formula  symmetry  case  theory  remark  result  experimental value
orthorhombic Ni2Al3  Immm, No. 71  -  PET-MAD-S 1.6 (machine-learned potential)  -  average volume per atom 13.0 Å3/atom  -
tetragonal Pd4W  I4/m, No. 87  -  HSE06  -  mean density of states in a window of roughly ±0.2 eV centred on EF 0.535 states/eV per atom  -
tetragonal CuPdSrGe2  I-4m2, No. 119  -  HSE06  -  formation energy per atom -0.57 eV/atom  -
tetragonal NiTa2  P4/nmm, No. 129  -  r2SCAN  -  mean density of states in a window of roughly ±0.2 eV centred on EF 0.896 states/eV per atom  -
LaAgCu4  F-43m  -  LDA  -  average volume per atom 14.9 Å3/atom  -
Pt2PdGa  Fmmm  -  r²SCAN+SOC  -  mean density of states in a window of roughly ±0.4 eV centred on EF 0.590 states/eV per atom  -
monoclinic BiCs2SbN2  Cm, No. 8  -  HSE06  doubtful: it relaxed to a cell whose proportions differ from the given one's by over 8%  mean density of states in a window of roughly ±0.4 eV centred on EF 0.581 states/eV per atom; excess enthalpy over a mechanical mixture of C2/m CsBiN and C2/m CsSbN -1.369 meV per atom  -
hexagonal Zn6ScMg2  P6/mmm, No. 191  -  r2SCAN  -  average volume per atom 16.7 Å3/atom  -
monoclinic Cd2Cu2Ba2S5  C2/m, No. 12  -1% [001] uniaxial strain  r2SCAN  -  static k value 14.4  -
Sc2TeSe  P-6m2  +4.5% uniaxial strain along [0001]  PET-OMAD-S (machine-learned potential)  -  average volume per atom 22.2 Å3/atom  -
Hf3Ti2In  Cmmm  -  PET-MAD-S 1.6 (machine-learned potential)  -  lowest q = 0 optical phonon frequency ν_opt (minus sign if imaginary) 98.28 cm⁻¹  -
tetragonal Ru4Ca3SrP4  I4mm, No. 107  -  PET-OMat-S (machine-learned potential)  -  Hill-averaged shear modulus GH 40.51 GPa; Young's modulus E in the Hill approximation 99.80 GPa; maximum phonon frequency at Γ (simulation cell) 367.4 cm⁻¹; Poisson's ratio νH in the Hill approximation 0.232; aggregate compressional wave velocity VP 5.013 km/s; polycrystalline transverse sound velocity 2.962 km/s  -
NaNbO3  R3m  -  mBEEF  doubtful: the cell isn't fully relaxed  average volume per atom 12.5 Å3/atom  NaNbO3 (Pbcm): volume 11.88 Å³/atom (diffraction)
tetragonal AlZn2MgCa  I-4m2, No. 119  +0.75% equibiaxial strain in (001)  r2SCAN  -  strain component in the direction normal to (001) -0.796 %  -
orthorhombic Cu5Co  Cmmm, No. 65  -  r2SCAN  without LO-TO splitting  highest phonon wavenumber at q = 0 (without LO–TO splitting) 262 cm⁻¹  -
orthorhombic Al2GaInSb4  Amm2, No. 38  -  r2SCAN  -  average volume per atom 30.7 Å3/atom  -